Crystal, Symmetry, Case, lab value, Theory, Calculated energy gap [eV]
SrHgO₂, P6₃/mmc, using the CaHgO₂ cell parameters, -, r²SCAN+D3(BJ)-ATM, 2.88
CuC2N2Te2, P-1, -, -, HSE06+D3(BJ), 0.00
Na₃InP₂, Ibam, -3% equibiaxial strain in (001), "unstrained Na3InP2 (P21/c): band gap = 1.37 eV (powder, UV-Vis reflectance)", HSE06, 1.59
HfZrS3Se, Pm, +1% uniaxial strain along [001], -, HSE06+D3, 1.59
KHfF₅, Immm, -, -, HSEsol, 8.85
Na₂ScSbSe₄, P2/m, -, -, DD-r²SCANH, 2.05
Mg₃ZnSe₄, R-3m, -, -, HSE06, 1.74
Ta₂AgBr₁₂, P-1, -, -, HSE06+D3(BJ), 0.00
Zr₂PtNiGe₂, P-4m2, -, -, N12-SX, 0.61
NaAg₄Cl₅, I4/mmm, uniaxial strain ∥ [001]: -0.75%, -, HISS+SOC, 3.40
Sn₂TeSe₆, C2/m, -, -, HSEsol, 0.54
LaAuSe2, C2/m, -2% biaxial strain in the (001) plane, -, optB86b-vdW, 0.79
BaO₂, Cmcm, uniaxial strain ∥ [010]: -3.6%, -, HSE06, 4.30
InGa₂N₂Sb, Imm2, -, -, HSE06, 0.00
K₂Tl₂Se₃S, Fmm2, -, -, DD-r²SCANH, 2.33
Lu4Ir2AgAuC2, I4/mmm, +3.38% shear strain between [100] and [001], -, HSE06, 0.00